Calculated properties

Formula; Symmetry; Case; Method; Remark; Result; experimental value
hexagonal BN; -; -; HSE06; -; calculated bandgap energy 4.8 eV; band gap = 5.97 eV (hexagonal, single crystal)
W3TaS6Se2; Imm2; -; GFN1-xTB (tight binding); -; atomic volume 17 Å3/atom; -
trigonal Te; P3121; -; HSE06@PBE; -; calculated minimum vertical band gap 0.583 eV; band gap = 0.33 eV
vacancy-ordered double perovskite Rb2SnBr6; -; +1.5% biaxial strain in the (110) plane; GGA-PBEsol; doubtful; "average electronic part of the relative permittivity 3.559; direction-averaged n(0) 1.887"; -
EuAl2Si2; P-3m1; -; GGA-PBE; -; largest local spin magnetic moment μ_spin 6.498 μ_B; -
Ta5Nb; P2/m; +1.2% uniaxial strain along [001]; PET-MAD-S 1.6 (machine-learned potential); -; atomic volume 18 Å3/atom; -
ZrTaC2; P4/mmm; +1.6% biaxial strain in the (001) plane; GGA-PBE; -; atomic volume 12 Å3/atom; -
TiO2(B); -; -1.2% biaxial strain in the (010) plane; GGA-PBEsol; -; calculated minimum vertical band gap 2.970 eV; unstrained TiO2 (anatase, I41/amd): smallest direct gap = 3.5 eV
GaAl2N3; P3m1; -; HSE06@PBE; -; calculated minimum vertical band gap 4.080 eV; GaAl2N3 (alloy, P63mc): band gap = 4.87 eV (film, optical transmittance and reflectance)
Fe4N; Pm-3m; -; LDA; -; "a 3.645 Å; crystal density 8.138 g/cc; average nearest-neighbor distance 1.974 Å"; a = 3.797 Å (γ', 293 K), density = 7.21 g/cm³ (roaldite, γ')
TiAl3; I4/mmm; on the lattice of ZrAl3; GGA-PBE; -; bulk modulus 69 GPa; unstrained TiAl3 (tI8, I4/mmm): bulk modulus = 105.6 GPa (polycrystal, average of single-crystal constants)
AlNb3; Fm-3m; -; PET-MAD-S 1.6 (machine-learned potential); -; "shear modulus (VRH average) 23.22 GPa; Hill-averaged Young's modulus 66.05 GPa; elastic modulus C11 152.1 GPa; elastic modulus C12 136.0 GPa; elastic modulus C44 45.60 GPa; Poisson's ratio ν_H in the Hill approximation 0.422"; -